one Al atom on free-standing pristine monolayer 1T-HfS2 by r2SCAN+rVV10 (remark: not checked against measurements; may not be converged) => trans-sheet penetration energy barrier measured from the as-landed position 3.45 eV
vapor-phase conversion of RuCl4 and BH3 into RuHCl3 and BH2Cl by exchange of ligands by ωB97M-V//ωB97X-D3(BJ) (remark: not checked against measurements; a ground state's spin is unsure) => 298 K enthalpy of the transition structure for elementary step 2 of 2 on the singlet PES relative to infinitely separated reactants -94.6 kJ/mol
perovskite phase of SrZrO<sub>3</sub>, (001) film, -2% epitaxial strain, P21/m structure, pseudocubic cell with a ≤ b by r2SCAN+rVV10 (remark: not checked against measurements) => unit-cell edge length a 4.018 Å, cell parameter along the b axis 4.018 Å, lattice parameter c 4.165 Å, V/f.u. 67.25 Å³, mean interoctahedral B–X–B bond angle 154.8 degrees, maximum deviation from 90° of the angles between lattice vectors 0.2 degrees
amorphous indium gallium zinc oxide with an atomic ratio of In:Ga:Zn = 2:1:1, O atom (bonded to 3 In at 2.05 to 2.17 Å), melt-quench model no. 2, without defects by r2SCAN with semicore states (remark: such values missed their lab check; a learned potential made the glass) => ¹⁷O quadrupolar coupling constant C_Q -2.21 MHz
bare (0001)-oriented β-Si<sub>3</sub>N<sub>4</sub> surface, N atom (bonded to 2 C and Hf) of intact adsorbed Hf(NMe2)4, adsorbed at a surface density of 0.67 × 10¹⁴ per cm² by HSE06 ΔSCF on r2SCAN+rVV10 geometries (remark: its lab check passed, but had no case like this; the surface is metastable, as it has a lower form; partly dissociated, with a bond stretched by over 18%) => BE(N 1s) relative to E<sub>vac</sub> of the surface prior to adsorption (single-line experimental calibration) 403.39 eV, binding energy offset of the nitrogen 1s photoemission peak from the substrate's own peak 0.73 eV
TiO<sub>2</sub> in its rutile form, (100) film at -0.5% biaxial strain, space group Pnnm, the ideal rutile cell's axes by GGA-PBEsol (remark: the same calculation in r2SCAN+rVV10 missed its lab check; its symmetry isn't settled; r2SCAN+rVV10 missed a lab check of how strain shifts anatase's soft mode; undoped rutile TiO2 comes out much too soft) => soft-mode frequency (E ∥ a) 89 1/cm, soft-mode wavenumber along b 100 1/cm, ω<sub>soft</sub> (E ∥ c) 79 1/cm, soft-mode fraction of the ionic dielectric tensor component ε<sub>ion</sub>,aa 0.99, relative weight of the soft mode in the phonon part of the permittivity (E ∥ b) 0.99, soft-mode share of the c-axis lattice permittivity 1
Cu in Fm-3m, no. 225, N interstitial (N<sub>i</sub>), N<sub>2</sub> partial pressure of 1 bar, provided no compound precipitates by PBEsol on rescaled r2SCAN geometries (remark: the same calculation in r2SCAN missed its lab check on heats of solution) => log₁₀ c<sub>eq</sub> (dissolved N atoms per host atom, T = 100 °C) -29.9, log₁₀ c<sub>eq</sub> (dissolved N atoms per host atom, T = 400 °C) -18.6, log₁₀ c<sub>eq</sub> (dissolved N atoms per host atom, T = 800 °C) -13.2
Rh in Fm-3m, no. 225, unsupported (100) film with a thickness of 1.71 nm, made, 9 ML thick by r²SCAN (remark: not checked against measurements) => energy per atom relative to the bulk crystal at 0 K 0.261 eV atom⁻¹, excess energy per unit nominal surface area at 0 K 2.60 J m-2
Al-substituted Pbca Hf<sub>0.5</sub>Zr<sub>0.5</sub>O<sub>2</sub> (antipolar orthorhombic), Al/(all cations) = 6.25%, compensating O vacancy site fraction = 1.56%, in-plane cell vectors of the polar phase's (001) plane scaled by 0% biaxial strain, own orientation of lowest energy, one special quasi-random Hf<sub>15</sub>Zr<sub>15</sub>Al<sub>2</sub>O<sub>63</sub> cell by GGA-PBEsol (remark: not checked against measurements) => calculated band gap (counting any defect levels) 3.67 eV
Σ7 (21-30) twin boundary in WC-type MoP by GGA-PBEsol (remark: not checked against measurements) => grain-boundary energy, γ<sub>GB</sub> 1.135 J m-2
Co in P63/mmc, (01-16) surface, unreconstructed, vicinal to (0001) by RPBE on rescaled PBEsol geometries (remark: not checked against measurements) => workfunction 4.35 eV [measured: Co (hcp, P63/mmc): work function = 4.92 eV (He I UPS)]
NH adsorbed on clean cubic TaN(100) (distorted), non-dissociative adsorption, θ = 0.65 nm⁻² by RPBE (remark: the thin slab distorts; the surface is metastable, as it has a lower form) => length of the shortest adsorbate-to-surface N-Ta bond 1.78 Å
polar o-Hf<sub>0.5</sub>Zr<sub>0.5</sub>O<sub>2</sub> with 6.25% of the cations replaced by Sc and 1.56% of the O sites left vacant as compensation, single-domain (111) epitaxial film at -3% in-plane biaxial strain, single Hf<sub>15</sub>Zr<sub>15</sub>Sc<sub>2</sub>O<sub>63</sub> SQS, 1 ∥ long axis, 3 ∥ polarization defined relative to the fluorite phase by r²SCAN (remark: not checked against measurements) => C<sub>44</sub> 86 GPa, C<sub>55</sub> 89 GPa, C<sub>66</sub> 126 GPa
gaseous IrI(CO)3 by ωB97X-D3(BJ) => electric dipole moment 2.47 D
the gas-phase reaction CuCl(vtms) → CuCl + SiMe3(vinyl), vtms: vinyltrimethylsilane by a collision-limit estimate on r2SCAN-D4//PBE0-D3(BJ) (remark: not checked against measurements) => log10 of the upper-bound first-order rate constant (s⁻¹) in the high-pressure limit at 200 °C -5.6, log10 of the upper-bound first-order rate constant (s⁻¹) in the high-pressure limit at 300 °C -1.5, log10 of the upper-bound first-order rate constant (s⁻¹) in the high-pressure limit at 400 °C 1.4
surface step H<sub>2</sub>O* + Cl* ⟶ HCl* + OH* on CoSi<sub>2</sub>(111) terminated by Si by harmonic transition-state theory on optB88-vdW//rev-vdW-DF2 (remark: the same calculation in rev-vdW-DF2 missed its lab check on barriers; a lower minimum lies just before the saddle; no saddle was found on the path) => 200 °C forward rate constant per site at unit coverages, log10(k/s⁻¹) 12.5, 300 °C forward rate constant per site at unit coverages, log10(k/s⁻¹) 12.9, 400 °C forward rate constant per site at unit coverages, log10(k/s⁻¹) 13.1
copper atom in place of scandium at the Σ5 [001](210) symmetric tilt grain boundary in L12 Al<sub>3</sub>Sc, 1.12 nm² per solute atom by RPBE (remark: not checked against measurements) => Rice-Wang strengthening energy per solute atom (positive = strengthening, negative = embrittling), solute in its most stable site on either fracture surface 0.12 eV
otherwise passivated Si(001)-(2×1):Cl surface, reaction In(CH3)3(g) → In(CH3)2* + CH3* (dissociative adsorption) at the two atoms of one dimer (bare Si and bare Si), simulation box cross-sectional area: 2.36 nm2 by HSE06-D3(BJ)//r2SCAN+rVV10 (remark: not checked against measurements) => energy of reaction from isolated reactants to product -3.63 eV
unsupported (100) nanosheet comprising 3 cationic layers of antipolar Pbca-ZrO<sub>2</sub>, indexed with a = 10.1 Å, b = 5.3 Å, c = 5.1 Å, no adsorbates by r2SCAN+rVV10 (remark: not checked against measurements; it may have no barrier to the lower form; only metastable; the k-mesh can miss a band edge) => surface ionization potential on the side where the vacuum level lies higher 7.35 eV, ionization potential (IP) at the face with the lower vacuum level 7.01 eV, EA (higher-vacuum-level surface) 3.61 eV, electron affinity χ at the face with the lower vacuum level 3.27 eV, calculated band gap (counting any surface states) 3.74 eV
H<sub>3</sub>O⁺-promoted hydrolysis of the Si–N bond of the Si3N4 model cluster Si(NH<sub>2</sub>)<sub>2</sub>(OH)-NH<sub>2</sub> in water, microsolvated by 3 extra waters, 1 mol/L etchant, associative route by PBE0-D3(BJ)/SMD//B3LYP-D4 (remark: this method missed its lab check; a structure keeps a stray imaginary mode) => Gibbs free energy of the first intermediate (adduct) relative to the separated reactants at 25 °C -26.5 kJ/mol
reaction CHNH2* → CHNH* + H* on Si-terminated ZrSi2(021) (axes c < a < b) by RPBE//rev-vdW-DF2 (remark: not checked against measurements) => energy change of the surface reaction, each species adsorbed on its own -0.29 eV
wet-etch step in which H<sub>3</sub>PO<sub>4</sub> in water breaks the Si-N bond of the SiCN cluster model Si(CH<sub>3</sub>)<sub>3</sub>-NHSiH<sub>3</sub>, with 3 extra water molecules treated explicitly, 1 mol L⁻¹ etchant, direct pathway involving no adduct by r2SCAN-D4/SMD//B3LYP-D4 (remark: this method missed its lab check) => G<sub>rel</sub> of the reactant complex (RC) at 25 °C, with the infinitely separated reactants set to zero 7.0 kJ/mol, G(TS) − G(separated reactants) at 25 °C for forming Si-O and breaking Si-N 48.9 kJ/mol, ΔG of the product complex vs. separated reactants (25 °C) -47.2 kJ/mol
ScAl in Pm-3m, no. 221, off-center Cl on the Al site by PBEsol + defect scattering theory (remark: not checked against measurements) => specific residual resistivity (dilute limit) 24.5 μΩ cm per at.%
O-for-N substitution in the TaN(001)/a-HfO<sub>2</sub>/TaN(001) stack, 6-fold Ta-coordinated site in the electrode, 4.5 Å from interface 1, 8.0×10¹³ cm⁻² by GGA-PBEsol (remark: one site in one model; not checked against measurements) => formation energy with E<sub>F</sub> at the electrode Fermi level, relative to O<sub>2</sub> and N<sub>2</sub> molecules -0.79 eV